Calculated properties

1. Hg2MgTe3 (Imm2), at p = 4 GPa: evGW0@r2SCAN calculated lowest direct band-gap energy E_dir 1.444 eV
2. Au3Li2CsBr6 (C2/m): r2SCAN+SOC calculated lowest direct band-gap energy E_dir 2.765 eV
3. KTe (Pbam), (001) in-plane biaxial strain of -2.4%: HSE calculated lowest direct band-gap energy E_dir 1.737 eV
4. Na3TeF (Pm-3m): SCAN0 calculated lowest direct band-gap energy E_dir 4.579 eV
5. Ca2In3GaTe8 (Pm), +3.6% biaxial strain in the (010) plane: HSE calculated lowest direct band-gap energy E_dir 1.744 eV, strain energy 15.33 meV/atom, average in-plane stress (σxx + σyy)/2 (tensile > 0) 1.839 GPa
6. Ga2Ru (Fddd), (001) in-plane biaxial strain of +1.5%: HSE calculated lowest direct band-gap energy E_dir 1.514 eV
7. TlLaO3 (P6_3/mmc): r2SCANh calculated lowest direct band-gap energy E_dir 2.797 eV
8. Sr2GeSe4 (Ama2), (001) in-plane biaxial strain of -1.5%: HSE calculated lowest direct band-gap energy E_dir 2.646 eV; vs experiment: unstrained Sr2GeSe4 (Ama2): band gap = 2.0 eV (optical)
9. WCaO4 (I4_1/a), (001) in-plane biaxial strain of +1.5%: RS-DDH calculated lowest direct band-gap energy E_dir 6.730 eV
10. NaAsSe2 (R-3m): WC calculated lowest direct band-gap energy E_dir 1.287 eV; vs experiment: NaAsSe2 (gamma, monoclinic Pc): band gap = 1.87 eV (powder, 300 K, diffuse reflectance)
11. monoclinic MoZnO4, +3% strain along [001], no Poisson relaxation: LC-ωPBE calculated lowest direct band-gap energy E_dir 9.239 eV, strain energy 8.365 meV/atom, σ (uniaxial, tension positive) 8.004 GPa; vs experiment: unstrained MoZnO4 (wolframite, P2/c): band gap = 3.22 eV
12. ZnTeO4 (P2/c): HISS calculated lowest direct band-gap energy E_dir 4.535 eV
13. CsMgBr3 (P63/mmc): DD-r2SCANH calculated lowest direct band-gap energy E_dir 6.959 eV
14. GaInNa2Se4 (I-42m): TPSSh calculated lowest direct band-gap energy E_dir 1.797 eV
15. SnGeSeTe (Pmc2_1): rVV10 calculated lowest direct band-gap energy E_dir 0.667 eV
16. ordered Ge0.5Si0.5O2 (Cmmm), (001) in-plane biaxial strain of -3%: WC calculated lowest direct band-gap energy E_dir 3.611 eV
17. Ga4HgAs4Se (R3m): GW (G₀W₀@r2SCAN) (remark: doubtful: the k-mesh, or the interpolation on it, may be too coarse) calculated lowest direct band-gap energy E_dir 1.075 eV
18. GaS (R-3m), -1% uniaxial strain along [11-20]: mBEEF calculated lowest direct band-gap energy E_dir 2.326 eV; vs experiment: GaS (3-layer polytype, R-3m): band gap = 2.55 eV (film, room-temperature photoluminescence)
19. ReK2RbO4 (I-4), (001) in-plane biaxial strain of +0.8%: HSE calculated lowest direct band-gap energy E_dir 3.470 eV, strain energy 0.493 meV/atom, average in-plane stress (σxx + σyy)/2 (tensile > 0) 0.486 GPa
20. Pb3MgS3Se (R3m): sX-LDA calculated lowest direct band-gap energy E_dir 0.812 eV
21. sinoite (Si2N2O): HSE calculated lowest direct band-gap energy E_dir 6.578 eV
22. LiNaTeO4 (I-4): GGA-PBEsol calculated lowest direct band-gap energy E_dir 3.083 eV
23. Al2ZnS4 (P-42m), in the ZnAl2Se4 lattice: rSCAN calculated lowest direct band-gap energy E_dir 2.687 eV
24. AgKC2 (P4/mmm): LDA calculated lowest direct band-gap energy E_dir 2.365 eV
25. RhSrKF6 (P312), (11-20) in-plane biaxial strain of +1.5%: r²SCAN calculated lowest direct band-gap energy E_dir 2.628 eV
26. zircon-type HfSiO4, (001) in-plane biaxial strain of -3%: OFR2 calculated lowest direct band-gap energy E_dir 6.134 eV
27. Cd2MgSeSTe (Cm), (001) in-plane biaxial strain of +1%: HSE calculated lowest direct band-gap energy E_dir 1.945 eV, strain energy 1.052 meV/atom, average in-plane stress (σxx + σyy)/2 (tensile > 0) 0.583 GPa
28. BiNa2CsBr6 (R3), (0001) in-plane biaxial strain of +2.4%: HSE calculated lowest direct band-gap energy E_dir 4.511 eV
29. AlTlS2 (I-4m2): HSE calculated lowest direct band-gap energy E_dir 2.932 eV
30. CaIrO3-type MgGeO3, (100) in-plane biaxial strain of +1%: HSE12 calculated lowest direct band-gap energy E_dir 5.149 eV; vs experiment: unstrained MgGeO3 (Pbca): optical gap = 5.68 eV (polycrystal, 295 K, diffuse reflectance)
31. CdHgZn2Se4 (Cm), +2% uniaxial strain along [100], other dimensions held: B1WC calculated lowest direct band-gap energy E_dir 1.127 eV
32. magnesite (MgCO3) (R-3c), -3% [1-100] uniaxial strain: HSE calculated lowest direct band-gap energy E_dir 7.583 eV